First-principles data

Compound  Symmetry  System  experiment  Theory  Remark  Result
Si2Te2I  P-1  P_Si (next to 1 Si and 3 Te), 1 in 12  -  rVV10  -  calculated maximum gap around the Fermi energy 0.514 eV; calculated energy gap between occupied and unoccupied states 0.096 eV
LaZnF5  C2/c  neutral Cu interstitial, 28-atom cell  -  HSE06  -  calculated maximum gap around the Fermi energy 1.752 eV; calculated energy gap between occupied and unoccupied states 1.652 eV; M_tot per cell 1 μ_B; maximum local spin moment 0.218 μ_B
wurtz-stannite Cu2ZnSiS4  -  -  band gap 2.94 eV (orthorhombic, wurtzite-derived)  mBEEF  -  calculated maximum gap around the Fermi energy 1.979 eV; calculated energy gap between occupied and unoccupied states 1.979 eV
RbMgH2F  P4/mmm  Sr substituting for Rb, 1 in 8  -  AK13  -  calculated maximum gap around the Fermi energy 5.365 eV; calculated energy gap between occupied and unoccupied states 0.000 eV
BeCd3S2Te2  R3m  -  -  DD-RSH-CAM  -  calculated maximum gap around the Fermi energy 1.303 eV; calculated energy gap between occupied and unoccupied states 1.303 eV
ordered Ge0.125Si0.875  P1  -  -  M11  -  calculated maximum gap around the Fermi energy 5.460 eV; calculated energy gap between occupied and unoccupied states 5.460 eV
Han purple (BaCuSi2O6)  I4/mmm  -  -  HSE06  doubtful  calculated maximum gap around the Fermi energy 3.726 eV
In3GaTeS3  Pm  neutral In vacancy (next to 1 Ga, 1 S and 4 Te), 32-atom cell  -  HSE06  -  calculated maximum gap around the Fermi energy 1.035 eV; calculated energy gap between occupied and unoccupied states 0.000 eV
Ti3VO8  P2/m  S_O (site 4 of 4), 1 in 32  -  HSE06  -  calculated maximum gap around the Fermi energy 2.280 eV; calculated energy gap between occupied and unoccupied states 2.280 eV; M_tot per cell 4 μ_B; maximum local spin moment 0.851 μ_B
O1-NiO2  P-3m1  Ge substituting for O, 1 in 18  -  HSE06+D3  -  calculated maximum gap around the Fermi energy 1.627 eV; calculated energy gap between occupied and unoccupied states 1.627 eV
CsGaSe2  C2/c  As substituting for Se, 1 in 16  -  PBEsol  -  calculated maximum gap around the Fermi energy 1.734 eV; calculated energy gap between occupied and unoccupied states 0.537 eV
ordered CdS0.25Te0.75  Pmn2_1  -  -  LDA  -  calculated maximum gap around the Fermi energy 0.662 eV; calculated energy gap between occupied and unoccupied states 0.662 eV
Mg2ZrO4  Fd-3m  -  -  MS-PBEl  -  calculated maximum gap around the Fermi energy 5.164 eV; calculated energy gap between occupied and unoccupied states 5.164 eV
SeO2  P2_12_12_1  Sb_Se, 1 in 8  -  HSE06+D3  -  calculated maximum gap around the Fermi energy 2.663 eV; calculated energy gap between occupied and unoccupied states 1.381 eV; M_tot per cell 1 μ_B; maximum local spin moment 0.382 μ_B
LaVO4  P2_1/c  -  band gap 3.5 eV (monoclinic monazite, powder)  HSE06  -  calculated maximum gap around the Fermi energy 5.277 eV; calculated energy gap between occupied and unoccupied states 5.277 eV
Zn7SeTe6  R3m  -  -  PBE0  -  calculated maximum gap around the Fermi energy 2.334 eV; calculated energy gap between occupied and unoccupied states 2.334 eV
Ba2LaRuO6  P-1  Zr_Ru, 1 in 4  -  r2SCAN  not the ground state  calculated maximum gap around the Fermi energy 0.878 eV; calculated energy gap between occupied and unoccupied states 0.000 eV
RbMgBi  P4/nmm  neutral V_Rb, 24-atom cell  -  PBEsol  -  calculated maximum gap around the Fermi energy 0.505 eV; calculated energy gap between occupied and unoccupied states 0.000 eV
Sr2CaNAs  Imma  -  -  HSE06  -  calculated maximum gap around the Fermi energy 1.098 eV; calculated energy gap between occupied and unoccupied states 1.098 eV
Ba2AgSbO6  I4/m  neutral Sb vacancy, 50-atom cell  -  HSE06  -  calculated maximum gap around the Fermi energy 0.838 eV; calculated energy gap between occupied and unoccupied states 0.605 eV; M_tot per cell 3 μ_B; maximum local spin moment 0.693 μ_B
SnSSe  -  neutral V_Sn (next to 4 S and 2 Se) in a sheet, 24-atom cell  -  HSE06  -  calculated maximum gap around the Fermi energy 1.165 eV; calculated energy gap between occupied and unoccupied states 1.165 eV
BaPbTi2O6  Amm2  neutral Pb_Ti, 30-atom cell  -  ωB97X  -  calculated maximum gap around the Fermi energy 8.221 eV; calculated energy gap between occupied and unoccupied states 8.221 eV
LaAgSeTe  P21/c  neutral Te-on-Se antisite, 32-atom cell  -  r2SCAN-L  -  calculated maximum gap around the Fermi energy 0.877 eV; calculated energy gap between occupied and unoccupied states 0.877 eV
In5GaTeSe5  P3m1  neutral H_i, 36-atom cell  -  BEEF-vdW  -  calculated maximum gap around the Fermi energy 0.405 eV; calculated energy gap between occupied and unoccupied states 0.000 eV
InGa2Al2N5  I4mm  neutral Al_Ga (6-fold site), 50-atom cell  -  HSE06  -  calculated maximum gap around the Fermi energy 1.721 eV; calculated energy gap between occupied and unoccupied states 1.721 eV
NaCaClBr2  Cmcm  -  -  HSE06  -  calculated maximum gap around the Fermi energy 5.522 eV; calculated energy gap between occupied and unoccupied states 5.522 eV
sigma-Ni2P2O7  P2_1/c  neutral V_P, 44-atom cell  -  r2SCAN+rVV10  not the ground state  calculated maximum gap around the Fermi energy 0.303 eV; calculated energy gap between occupied and unoccupied states 0.255 eV
In4GaAl3N8  Cm  -  -  HSE06  -  calculated maximum gap around the Fermi energy 1.942 eV; calculated energy gap between occupied and unoccupied states 1.942 eV
BiSF  Pnma  -  -  SCAN0  -  calculated maximum gap around the Fermi energy 3.519 eV; calculated energy gap between occupied and unoccupied states 3.519 eV
SrBi2S4  Cmcm  -  -  vdW-DF2  -  calculated maximum gap around the Fermi energy 1.067 eV; calculated energy gap between occupied and unoccupied states 1.067 eV
KAgZrF6  P312  neutral Ag_i, 27-atom cell  -  PBEsol  doubtful  calculated maximum gap around the Fermi energy 1.540 eV
Cd6SSe4Te  Cm  -  -  HSE06  -  calculated maximum gap around the Fermi energy 1.296 eV; calculated energy gap between occupied and unoccupied states 1.296 eV